BaCd2 (space group Imma) by DFT-r2SCAN -> volume 32 Å³/atom
MoH3F3 (space group R3m), 4 GPa by r²SCAN+D3(BJ) -> volume 8 Å³/atom
α-carbon tetrafluoride by MACE-MPA-0+D3(BJ) (machine-learned potential) -> volume 15 Å³/atom [measured: volume 13.28 Å³/atom (diffraction)]
cristobalite-type PNO (space group I2_12_12_1) by DFT-r2SCAN -> volume 12 Å³/atom
InZnBi (space group Cm) by DFT-r2SCAN (remark: doubtful: it relaxed to a cell whose proportions differ from the given one's by over 8%) -> volume 26 Å³/atom
FrNa2LiCu2P2 (space group C2/m), 4 GPa by DFT-PBEsol -> volume 20 Å³/atom
RbZn4As3 (space group P4/mmm), (001) plane strained biaxially by -0.5% by DFT-PBEsol -> volume 22 Å³/atom [measured: unstrained RbZn4As3 (P4/mmm): volume 22.52 Å³/atom (200 K, diffraction)]
InSb (indium antimonide) (space group P6_3/mmc) by DFT-r2SCAN -> volume 29 Å³/atom [measured: InSb (F-43m): volume 34.12 Å³/atom (diffraction)]
InGeSb (space group Cm) by DFT-PBEsol -> volume 24 Å³/atom
RbCNS (space group Pbcm) by DFT (LDA) -> volume 21 Å³/atom
Zr2TiCo2Si3 (space group Cmc21), -1% biaxial strain in the (001) plane by DFT-HSE06 -> volume 14 Å³/atom
BaMgAgGa (space group R3m), 6 GPa by DFT-r2SCAN -> volume 25 Å³/atom